Calculated properties

1. HfNb5CN5 (space group P3m1, no. 156), at 12 GPa: MACE-MPA-0 (machine-learned potential) volume 11 Å³/atom
2. Mg3Co5O8 (space group P3m1): MACE-MPA-0 (machine-learned potential) (remark: not the ground state) elastic constant C44 48.78 GPa, Poisson's ratio (Hill average) 0.344, longitudinal speed of sound in a polycrystal 7.014 km/s, transverse speed of sound in a polycrystal 3.424 km/s, elastic Debye temperature 495.8 K
3. BO2N, sheet, +1% uniaxial strain in its plane, at right angles to a shortest lattice vector, other dimensions held: LDA (remark: doubtful) ionization energy 7.8 eV
4. TiCrCo2Sb2 (space group R3m), +0.5% uniaxial strain along [11-20]: vdW-DF density of states within about 0.2 eV of the Fermi level 0.517 states/eV per atom, spin polarisation near the Fermi level 99.80 %, largest spin moment on one atom 2.462 μB
5. SnSSe, atomically thin sheet, +1.5% uniaxial strain in its plane, at right angles to a shortest lattice vector, other dimensions held: r2SCAN (remark: doubtful) ionization energy 6.7 eV
6. In2TeSe (space group P4/mmm), at 1.5 GPa: LDA volume 24 Å³/atom
7. MoWSe6 (space group P4mm): PBE energy of formation 0.1 eV/atom
8. Lu2Pd2Si (space group P4/mbm, no. 127): PET-OMat-S (machine-learned potential) lowest optical phonon at the zone centre (negative if imaginary) 18.71 cm⁻¹
9. Ruddlesden-Popper barium orthostannate (space group I4/mmm, no. 139): CHGNet 0.3.0+D3(BJ) (machine-learned potential) volume 17 Å³/atom; vs experiment: volume = 16.17 Å³/atom (diffraction)
10. Cu5NiSn2 (space group Amm2), -1% biaxial strain in the (010) plane: PBEsol density of states within about 0.2 eV of the Fermi level 0.394 states/eV per atom, mean in-plane stress, positive in tension -1.401 GPa
11. BiIn3O6 (space group R3, no. 146): HSE06@PBE theoretical band gap 2.8 eV
12. zinc germanium nitride (space group Pna21, no. 33), on the lattice of ZnSiN2: HSE06@PBE theoretical smallest direct gap 3.758 eV; vs experiment: unstrained ZnGeN2 (beta-NaFeO2-type orthorhombic, Pna21): band gap = 3.4 eV (powder, UV-vis diffuse reflectance)
13. TiMo3N4 (space group C2/m): revPBE+SOC (remark: doubtful: it includes the strain energy of another functional's geometry) energy of formation -0.5 eV/atom
14. TiPtSi (space group F-43m, no. 216), -2.4% biaxial strain in the (001) plane, other dimensions held: PBE mean distance to the nearest neighbour 2.514 Å, shortest distance from Pt to its first shell of neighbours 2.514 Å, longest distance from Pt to its first shell of neighbours 2.514 Å
15. Mo3Zr2N5 (space group R-3m, no. 166): MACE-MPA-0 (machine-learned potential) elastic constant C44 107.4 GPa, Poisson's ratio (Hill average) 0.379, longitudinal speed of sound in a polycrystal 6.323 km/s, transverse speed of sound in a polycrystal 2.788 km/s, elastic Debye temperature 417.2 K
16. 4H-SiC (space group P63mc), -0.8% biaxial strain in the (11-20) plane: GFN1-xTB (tight binding) volume 11 Å³/atom; vs experiment: unstrained SiC (R3m): volume = 10.33 Å³/atom (diffraction)
17. In2GaYN4 (space group Pm, no. 6), at 6 GPa: GW (G₀W₀@PBE) theoretical band gap 1.3 eV
18. Zn2GeSiN4 (space group Pc, no. 7), -1.2% uniaxial strain along [001]: PET-MAD-S 1.6 (machine-learned potential) energy relative to the unstrained cell 1.485 meV/atom, uniaxial stress, positive in tension -3.590 GPa
19. GeGaSbTe4, atomically thin sheet: RPBE+SOC (remark: doubtful) electron affinity 4.8 eV
20. PdSnSb2 (space group R3m, no. 160): PBEsol energy of formation 0.1 eV/atom
21. TiPt2PdSi4 (space group Pm, no. 6), -3% biaxial strain in the (001) plane: PET-OMat-S (machine-learned potential) volume 15 Å³/atom
22. VAlO3 (space group R32, no. 155), +1.5% biaxial strain in the (0001) plane, other dimensions held: PBEsol mean distance to the nearest neighbour 1.937 Å, shortest distance from V to its first shell of neighbours 1.979 Å, longest distance from V to its first shell of neighbours 2.076 Å
23. Ba2LuNbO6 (space group P4/mmm), P4/mmm order with 33% unlike pairs: PBEsol theoretical band gap 0.0 eV
24. orthorhombic germanium telluride: r2SCAN+rVV10 theoretical band gap 0.3 eV; vs experiment: GeTe (amorphous): optical gap = 0.7 eV (amorphous)
25. Hf2ZrS6 (space group R-3, no. 148), -1% biaxial strain in the (0001) plane: vdW-DF-cx volume 21 Å³/atom
26. rubidium cadmium fluoride (space group Pm-3m, no. 221): CHGNet 0.3.0 (machine-learned potential) volume 18 Å³/atom
27. ordered Al0.75In0.25N (space group I4/mmm, no. 139), +2.4% uniaxial strain along [001], other dimensions held: HSE06@PBE theoretical smallest direct gap 4.542 eV
28. wurtzite aluminum arsenide, -3% biaxial strain in the (10-10) plane: GFN1-xTB (tight binding) energy relative to the unstrained cell 14.60 meV/atom, mean in-plane stress, positive in tension -3.618 GPa
29. InGaAlAs3 (space group P3m1): PBEsol elastic constant C44 29.94 GPa, Poisson's ratio (Hill average) 0.274, Vickers hardness (empirical estimate) 5.178 GPa, longitudinal speed of sound in a polycrystal 4.732 km/s, transverse speed of sound in a polycrystal 2.641 km/s, elastic Debye temperature 301.2 K
30. Lu2InN3 (space group Immm, no. 71): SevenNet-0+D3(BJ) (machine-learned potential) shear modulus (Hill average) 84.41 GPa, Young's modulus (Hill average) 214.8 GPa, Poisson's ratio (Hill average) 0.273, longitudinal speed of sound in a polycrystal 5.010 km/s, transverse speed of sound in a polycrystal 2.801 km/s, elastic Debye temperature 394.4 K
31. Pb2HfSnO6 (space group Pmm2, no. 25), +1.6% uniaxial strain along [100]: PBEsol lattice constant a 4.162 Å, lattice constant b 8.124 Å, lattice constant c 4.134 Å, density 9.592 g/cm³, mean distance to the nearest neighbour 2.133 Å, shortest distance from Sn to its first shell of neighbours 2.013 Å
32. NbWTi2O8 (space group Pm, no. 6), +1.2% biaxial strain in the (100) plane: PBEsol volume 11 Å³/atom